First-principles data

NbW4 in I4/mmm, (110) surface, 6.7 Å film / GGA-PBEsol / work function φ: 4.81 eV
RuNiAl2, film, in (110) orientation,, about 10 Å thick, with silicon in place of the outermost aluminum / GGA-PBE / work function φ: 4.88 eV
YB4(100) slab in P4/mbm, 7.0 Å slab / GGA-PBE / work function φ: 3.70 eV [experiment: YB4 (phase not stated): work function 3.45 eV (1890 K, effective work function, approximate, thermionic emission)]
RuAsN(100) slab in Pmn21, 4.2 Å slab / r²SCAN / work function φ: 4.69 eV
VCrCl6, 2D form / WC / work function φ: 5.80 eV
TaB2, (11-20) film, about 9 Å thick, with Mo for the outermost Ta / PW91 / work function φ: 5.30 eV
ZrWC2(11-20) slab in P-6m2, 4.6 Å slab / GGA-PBEsol / work function φ: 3.66 eV
Ta2NbCN2(010) slab in Amm2, 18.3 Å slab / LDA / work function φ: 4.79 eV
PtHg2GaPb2 in R-3m, (11-20) surface, 9.5 Å film / GGA-PBE / work function φ: 4.13 eV
NiAs-type CrSb(11-20) slab, 4.0 Å slab / GGA-PBE / work function φ: 5.10 eV
BaGe5(110) slab in Imma, 4.2 Å slab / rSCAN / work function φ: 4.24 eV
ZrB12(001) slab in Fm-3m, 7.4 Å slab / GGA-PBEsol / work function φ: 5.40 eV
TaN(10-10) slab in P-62m, 16.5 Å slab / GGA-PBEsol / work function φ: 4.44 eV [experiment: TaN (phase not stated): work function 4.3 eV (film, approximate, gate metal)]
HfCoNiSi2(010) slab in C2/m, 3.7 Å slab / r²SCAN / work function φ: 4.75 eV
Mg2MnB6 in C2/m, (001) surface, 12.4 Å film / GGA-PBE / work function φ: 3.66 eV
hcp Y in P63/mmc, (0001) surface, 8.4 Å film / WC / work function φ: 3.36 eV [experiment: Y (P63/mmc): work function 3.1 eV (photoelectric measurement)]
VTaC2, film, in (11-20) orientation,, roughly 9 Å in thickness, a {110} face of the cubic parent, outermost vanadium substituted with hafnium / WC / work function φ: 3.39 eV
ordered Ta0.5Nb0.5C(11-20) slab in P-6m2, 3.7 Å slab / GGA-PBE / work function φ: 3.91 eV
CaMg2, (10-10) film, about 11 Å thick, with Y for the outermost Ca / GGA-PBE / work function φ: 3.36 eV
AuCu3-type ScIn3(111) slab, 7.7 Å slab / GGA-PBEsol / work function φ: 4.09 eV
Hf2CN(010) slab in C2/m, 4.9 Å slab / rev-vdW-DF2 / work function φ: 3.80 eV
CaMnBi2(100) slab in P4/nmm, 9.1 Å slab / LDA (remark: not the ground state) / work function φ: 3.99 eV
Re2Cr(0001) slab in P-3m1, 6.6 Å slab / GGA-PBEsol (remark: doubtful) / work function φ: 5.10 eV
Fe3Ni2(110) slab in I4/mmm, 7.1 Å slab / r²SCAN / work function φ: 4.48 eV